crystal	symmetry	system	functional	cell volume per atom [Å³ per atom]	lab value
Cd$_4$HgZnTe$_6$	No. 8	P = 4 GPa	LDA	30.2	-
osmium diantimonide	No. 58	-	PET-OMat-S (machine-learned potential)	22.1	volume 21.24 Å³/atom (298 K, diffraction)
Mg$_2$TiSiO$_6$	No. 146	P = 6 GPa	rigid-ion Morse (force field)	9.6	-
hexagonal cadmium telluride	-	-	PBEsol	34.2	CdTe (F-43m): volume 34.01 Å³/atom (diffraction)
ordered W$_{0.5}$Mo$_{0.5}$	No. 146	+0.5% [1$\bar{1}$00] uniaxial strain	PBE	16.2	-
Y$_2$CoGa$_8$	No. 123	-2% [001] uniaxial strain	MACE-MPA-0 (machine-learned potential)	18.1	-
BaAl4	I4/mmm	-	RPBE	24.0	-
InGaPAs	No. 156	biaxial ε$_∥$ = +1%, (11$\bar{2}$0) plane	PET-OMat-S+D3(BJ) (machine-learned potential)	24.6	-
InGa$_2$N$_3$	No. 8	biaxial ε$_∥$ = +1.5%, (001) plane	GFN1-xTB (tight binding)	14.5	-
HfPbSi$_2$O$_8$	No. 44	P = 5 GPa	PET-OMat-S (machine-learned potential)	10.5	-
Ba2OsH6	Fm-3m	-	PET-OMAD-S (machine-learned potential)	14.1	-
Cu$_2$CdSnO$_4$	No. 107	P = 10 GPa	r²SCAN+D3(BJ)	11.3	-
ordered FeS$_{0.5}$Te$_{0.5}$	No. 187	-	PBE	16.7	-
monoclinic Cr3Se4	C2/m	+2% uniaxial strain along [010]	MS2	19.8	-
NiAgAl6	P-6m2	-	EAM (force field)	17.8	-
ZrSnS2Se2	Pm	-	PBE+D3(BJ)	24.0	-
CuIn2Sn2	C2/c	-1.5% uniaxial strain along [010]	PBEsol	22.6	-
Sr2ZrTiO6	P4/mmm	P4/mmm order with 33% unlike pairs	rigid-ion Morse (force field)	13.3	-
molybdenum dibromide dioxide	No. 9	-	rev-vdW-DF2	22.5	-
K$_2$CoNiO$_4$	No. 164	-	PBE	11.7	-
Fe2Co3Pt	Cmmm	-1% biaxial strain in the (001) plane	PET-OMat-S (machine-learned potential)	12.2	-
ordered Sn$_{0.5}$Ge$_{0.25}$Si$_{0.25}$	No. 156	-	PBEsol	27.6	-
2H-CuGaO2	P63/mmc	-	PBE+D4	11.2	CuGaO2 (R-3m): volume 11.32 Å³/atom (diffraction)
In2GaAlN4	R3m	-	PBEsol	13.2	-